First-principles data

At the DFT (LDA) level, MnFe6Co (#38) shows a total magnetic moment per atom of 1.94 μB per atom.

According to LAK, FePtNi2 (#25) has a total magnetic moment per atom of 1.33 μB per atom.

At the PW91 level, TiCo2Al (#123) shows a total magnetic moment per atom of 0.22 μB per atom. Experiment gives TiCo2Al (L2_1, Fm-3m) a saturation moment per atom of 0.175 μB.

According to DFT (LDA), IrCo2Pt (#12) has a total magnetic moment per atom of 0.88 μB per atom.

At the DFT-PBEsol level, RhNiCu (#44) shows a total magnetic moment per atom of 0.43 μB per atom.

At the PW91 level, tulameenite (FePt2Cu) (remark: not the ground state) shows a total magnetic moment per atom of 1.03 μB per atom.

According to DFT (LDA), Sr2TiRuO6 (#123) (remark: doubtful) has a total magnetic moment per atom of 0.00 μB per atom.

According to SCAN, Co3Ni3N2 (P321) (1 + 1 superlattice) has a total magnetic moment per atom of 0.43 μB per atom.

At the DFT-PBE level, FeCoPtNi (R3m) shows a total magnetic moment per atom of 1.34 μB per atom. When Fe0.25Co0.25Ni0.25Pt0.25 (alloy, Fm-3m) is measured, the saturation moment per atom is 1.456 μB (50 K, isothermal magnetization curve).

According to r²SCAN+rVV10, a sheet of Cr2Se2Te (two layers, turned 180°, Te over Se) has a total magnetic moment per atom of 1.20 μB per atom.

At the DFT-PBE level, Mn2NiCuSb2 (#115) shows a total magnetic moment per atom of 1.43 μB per atom.

At the DFT-PBEsol level, FeW (#123) (3/3 SL) shows a total magnetic moment per atom of 0.94 μB per atom.

At the DFT (LDA) level, CuNiMnIn (P4/mmm) (2 + 2 superlattice) shows a total magnetic moment per atom of 0.96 μB per atom.

According to LDA+U, a sheet of cobalt(IV) oxide (CoO2) (bilayer, 180° twist, O on top of Co) has a total magnetic moment per atom of 0.33 μB per atom.

According to RPBE, NiPtFe2 (#123) (2/2 SL) has a total magnetic moment per atom of 1.66 μB per atom.

According to DFT (LDA), Co6NiPd (Pmm2) (1 + 1 superlattice) has a total magnetic moment per atom of 1.35 μB per atom.

At the rSCAN level, LaCeCl6 (#174) shows a total magnetic moment per atom of 0.12 μB per atom.

According to LDA+U, CoZnOTe (#156) has a total magnetic moment per atom of 0.66 μB per atom.

According to DFT-PBE, Fe2CoNiB4 (#6) (2/2 SL) has a total magnetic moment per atom of 0.17 μB per atom.

According to optB88-vdW, FeMnB2 (#26) has a total magnetic moment per atom of 0.78 μB per atom. When FeMnB2 (alloy, Pnma) is measured, the saturation moment per atom is 0.6816 μB (magnetometry).

According to revPBE, Mn2Pt3Ni3 (Pmmm) has a total magnetic moment per atom of 1.19 μB per atom.

At the DFT-PBE level, MnCoPdNi (#47) shows a total magnetic moment per atom of 1.43 μB per atom.

At the DFT-PBEsol level, Co2NiCu (#10) shows a total magnetic moment per atom of 0.92 μB per atom.

At the DFT-PBEsol level, TiWV2O8 (#3) (2/2 SL) shows a total magnetic moment per atom of 0.33 μB per atom.